Simulation summary

## KRhSe2 (space group R3m), (11-20) surface, 9.6 Å film
WC results
CBM depth below vacuum: 3.3 eV

## GaZnPdRh (space group #216)
r²SCAN results
average volume per atom: 14 Å³ per atom

## Mo4MgAl19 (space group P1), close pair
PBEsol results
remark: doubtful: the reference from which the result counts may be unsound
defect pairing energy (negative when pairing is favourable): 0.190 eV

## ordered SnSe₁.₅Te₀.₅ (space group #6), substitutional Ge on the Sn site (Ge_Sn) (next to 5 Se and 1 Te), substituted fraction x = 1/8
r²SCAN+rVV10 results
substitutional energy: 1.0 eV

## germanium telluride, substitutional Se on the Te site (Se_Te) in a sheet, 25% Se doping
r²SCAN results
remark: doubtful
CBM depth below vacuum: 3.5 eV

## Ni₁₆RhIr₃W₄ (space group #215)
r²SCAN results
enthalpy of formation: -0.1 eV atom⁻¹

## ordered SnSi₀.₅Ge₂.₅C (space group #8)
r²SCAN results
average volume per atom: 20 Å³ per atom

## bromellite (beryllium oxide)
HSE06 results
calculated widest band gap in the vicinity of the Fermi level: 9.586 eV
calculated E_LUMO − E_HOMO: 9.586 eV
measured: band gap = 10.59 eV (ground-state structure, not zinc-blende; at Γ)

## Al₂BP₂As (space group #156), (112̄0) face, slab thickness = 9.2 Å
PET-MAD-S 1.6 (machine-learned potential) results
surface formation energy: 0.9 J m-2

## ordered In₀.₃₇₅Ga₀.₁₂₅Al₀.₅P (space group #156), neutral P monovacancy (V_P) (site 3 of 8), 48-atom supercell, elemental reference states
PBEsol results
remark: doubtful
formation energy: 2.3 eV

## Ag₂PO₄ (space group #70), (001) face, slab thickness = 8.9 Å
PBEsol results
electron work function: 6.7 eV

## Ba2Zn (space group I4/mmm), (110) surface, 5.7 Å film
PBEsol results
electron work function: 2.5 eV

## AgAuPd (space group #5), (100) face, slab thickness = 9.2 Å
PBEsol results
remark: doubtful
density of electronic states g(E) within roughly 0.2 eV on either side of the Fermi level: 0.369 states/eV per atom

## rhombohedral bismuth selenide, substitutional C on the Se site (C_Se) (3-fold site), 8.33% C doping
HSE06+D3(BJ) results
remark: doubtful: the moment doesn't fit the electron count, so bands are partly filled on this k-mesh
calculated widest band gap in the vicinity of the Fermi level: 0.495 eV
calculated E_LUMO − E_HOMO: 0.000 eV
total spin moment per cell: 0.750 μ_B
largest local magnetic moment (spin contribution): 0.418 μ_B
measured: undoped Bi2Se3 (R-3m): optical gap = 0.29 eV (295 K, onset of interband absorption in infrared transmittance)

## Ga4Al2N3AsP2 (space group R3)
LDA results
density of electronic states g(E) within roughly 0.4 eV on either side of the Fermi level: 0.084 states/eV per atom

## NbTa₅C₆ (space group #164), substitutional Hf on the Nb site (Hf_Nb), substituted fraction x = 1/4
BEEF-vdW results
density of electronic states g(E) within roughly 0.4 eV on either side of the Fermi level: 0.302 states/eV per atom

## MoSeTe (space group #186), two-dimensional structure, 1L nanosheet
r²SCAN results
remark: doubtful
ionization potential: 5.7 eV

## AlCuPt (space group #216), (110) face, slab thickness = 6.1 Å
PET-OMat-S (machine-learned potential) results
surface formation energy: 1.1 J m-2

## In₄AlGaP₃Sb₃ (space group #25)
r²SCAN results
Hill shear modulus: 31.76 GPa
Young's modulus E in the Hill approximation: 80.60 GPa
formation energy referenced to the Pmm2 phases of GaAl₅P₃Sb₃ and GaIn₅P₃Sb₃: -3.293 meV per atom
VRH Poisson's ratio: 0.269
empirically estimated Vickers hardness: 4.796 GPa
polycrystalline longitudinal sound velocity: 4.481 km s⁻¹

## GeBi₄Se₇ (space group #164), substitutional Zn on the Bi site (Zn_Bi) (site 2 of 2), substituted fraction x = 1/12
r²SCAN+rVV10 results
substitutional energy: 0.5 eV

## ordered Ge₀.₅Si₆.₅C (space group #8), neutral O interstitial (Oᵢ), 32-atom supercell, elemental reference states
rSCAN results
remark: doubtful: it includes the strain energy of another functional's geometry
formation energy: -3.3 eV

## ordered NbCoSi₀.₇₅Ge₀.₂₅ (space group #215)
PBEsol results
signed birefringence (n_ε − n_ω): 0.000

## ZnFe₄Ta (space group #216)
LDA results
density of electronic states g(E) within roughly 0.4 eV on either side of the Fermi level: 0.937 states/eV per atom
spin polarization near the Fermi level: -14.93 %
largest local magnetic moment (spin contribution): 1.334 μ_B

## Bi₂As₂Se₃O₄ (space group #38)
r²SCAN results
enthalpy of formation: -0.6 eV atom⁻¹

## Cs2Te3 (space group Immm), (100) surface, 8.8 Å film
LDA results
remark: doubtful: it includes the strain energy of another functional's geometry
surface formation energy: 0.3 J m-2

## iron digermanide, thin (100)-oriented layer, ~9 Å thick
HSE06 results
density of electronic states g(E) within roughly 0.2 eV on either side of the Fermi level: 0.397 states/eV per atom
spin polarization near the Fermi level: -7.46 %
largest local magnetic moment (spin contribution): 2.667 μ_B

## SnAuEr (space group #186)
r²SCAN results
spin polarization near the Fermi level: -94.24 %
largest local magnetic moment (spin contribution): 2.827 μ_B

## Cu₃AgSr₂P₄ (space group #21), substitutional Au on the Cu site (Au_Cu) (5-fold site), substituted fraction x = 1/9
r²SCAN+rVV10 results
density of electronic states g(E) within roughly 0.4 eV on either side of the Fermi level: 0.328 states/eV per atom

## ordered ZnS₀.₈Se₀.₂ (space group #119), (100) face, slab thickness = 7.7 Å
vdW-DF2 results
remark: doubtful: it includes the strain energy of another functional's geometry
surface formation energy: 0.5 J m-2

## RuBa₂O₂Se₂ (space group #12), substitutional As on the Se site (As_Se), 12.5% As doping
HSE06 results
total spin moment per cell: 7 μ_B
largest local magnetic moment (spin contribution): 1.597 μ_B

## ordered Ga₀.₈Al₀.₂P (space group #160), (112̄0) face, slab thickness = 7.7 Å
AM05 results
ionization potential: 5.3 eV

## Rh₂HfY₂ (space group #127)
r²SCAN results
density of electronic states g(E) within roughly 0.4 eV on either side of the Fermi level: 0.736 states/eV per atom